DFT results

With PBE+D3(BJ), we obtain for MoSSe [P-6m2, No. 187] an electron band mass of 0.65 m0.
With revTPSS, we obtain for SnSi₃O₈ [Cmmm, No. 65] an electron band mass of 0.32 m0.
Calculations on Cs₃ScCl₆ [Fm-3m, No. 225] (keeping the Rb₃ScCl₆ lattice) with BLYP (remark: doubtful) yield an electron band mass of 2.20 m0.
Calculations on TaRuCN [R3m, No. 160] with AM05 (remark: doubtful: the gap is so narrow that the bands may be inverted) yield an electron band mass of 0.55 m0.
Calculations on Pb₂BiTaO₆ [Pmm2, No. 25] with PBE yield an electron band mass of 0.54 m0.
Calculations on Zn3SSe2 [P3m1] (+0.5% uniaxial strain along [1-100]) with PBE+D3(BJ) yield an electron band mass of 0.13 m0.
With PBE, we obtain for ScAl₃N₄ [Cm, No. 8] (biaxially strained by +2% in the (100) plane, cell otherwise fixed) an electron band mass of 0.29 m0.
When unstrained ZnS (hexagonal (C6v)) is measured, the electron mass is 0.28 m_e (single crystal). Calculations on ZnS [P63mc] (+1.6% biaxial strain in the (11-20) plane, other dimensions held) with GLLB-SC yield an electron band mass of 0.20 m0.
Experiment gives unstrained TiO2 (anatase, I41/amd) an electron mass of 1 m_e (approximate). With LAK, we obtain for titanium(IV) oxide [Fm-3m, No. 225] (keeping the ZrO₂ lattice) an electron band mass of 1.20 m0.
Calculations on W₂MoO₉ [Cmmm, No. 65] (under 2.5 GPa pressure) with PBE (remark: doubtful: the gap is so narrow that the bands may be inverted) yield an electron band mass of 0.24 m0.
With GLLB-SC, we obtain for ScGe₂SbSe₅ [P3m1, No. 156] (remark: doubtful) an electron band mass of 0.59 m0.
With PW91, we obtain for K₃SbTe₄ [R3c, No. 161] (uniaxially strained by -0.8% along [11-20]) an electron band mass of 0.45 m0.
With PBEsol+D3, we obtain for BaSrIn2O5 [Cc] (+0.5% uniaxial strain along [100]) an electron band mass of 0.26 m0.
With PBE+D3(BJ), we obtain for WMoSe₃Te [P3m1, No. 156] (uniaxially strained by -2.4% along [0001], zero transverse strain) an electron band mass of 0.47 m0.
With PBE, we obtain for Ba₂HfZrO₆ [P4/mmm, No. 123] (biaxially strained by -2.4% in the (110) plane, cell otherwise fixed) an electron band mass of 0.49 m0.
With BLYP+D3, we obtain for In₃Al₅P₈ [Cm, No. 8] (remark: doubtful) an electron band mass of 0.37 m0.
With PBE, we obtain for Ge₂Sc₂S₅ [P-3m1, No. 164] an electron band mass of 0.38 m0.
When GaN (P63mc) is measured, the electron mass is 0.2 m_e (wurtzite). Calculations on gallium mononitride with GLLB-SC yield an electron band mass of 0.18 m0.
With PBEsol, we obtain for NaLiLa2Hf4O12 [P1] (remark: doubtful) an electron band mass of 0.82 m0.
Calculations on Ga₆Al₂TeSe₇ [P3m1, No. 156] with r²SCAN+D3(BJ) yield an electron band mass of 0.46 m0.
With PBEsol, we obtain for Pb₃ZrHfSnO₉ [Pm, No. 6] (uniaxially strained by +1% along [100]) (remark: doubtful) an electron band mass of 0.38 m0.
Calculations on SnGe₂SiO₈ [P2, No. 3] with PBE yield an electron band mass of 0.23 m0.
Calculations on Hf₃TiS₈ [P-4m2, No. 115] with vdW-DF-C09 yield an electron band mass of 0.17 m0.
Calculations on MgCd₂ZnTe₄ [Cm, No. 8] with PBE+D3(BJ) yield an electron band mass of 0.10 m0.
With PW91, we obtain for Cs₄BiTaCl₁₂ [R-3m, No. 166] (biaxially strained by +1% in the (0001) plane, cell otherwise fixed) (remark: doubtful) an electron band mass of 5.08 m0.
Calculations on CSi₂O₆ [C222, No. 21] with SCAN yield an electron band mass of 0.53 m0.
Calculations on MgCaO2 [R-3m] (+2% biaxial strain in the (11-20) plane) with PBE yield an electron band mass of 0.35 m0.
With PBE+D3(BJ), we obtain for bismuth antimonate [P2₁/c, No. 14] (under biaxial strain of -3% in the (001) plane) an electron band mass of 0.44 m0.
Calculations on chromous fluoride [P2₁/c, No. 14] (uniaxially strained by +2.25% along [100]) with LAK yield an electron band mass of 2.56 m0.
Calculations on Cs₂SnCl₃I₃ [R3m, No. 160] with PBE yield an electron band mass of 0.31 m0.
With PBEsol+D3, we obtain for GaAl2P3 [P3m1] an electron band mass of 0.32 m0.
With PBE, we obtain for ScInBi₂O₆ [R3, No. 146] (sheared by +4.5% between the [0001] and [11-20] axes) (remark: doubtful) an electron band mass of 0.81 m0.